Calculated properties

crystal; space group; method; result; expt.
arsenolite (As4O6); Fd-3m; HSE06+D3; volume 16 Å³ per atom; volume 16.97 Å³/atom (295 K, diffraction)
barium manganese oxide (Ba₃Mn₃O₇); C2/c; r²SCAN; "density 6.04 g/cm³; cohesive energy 5.23 eV/atom"; -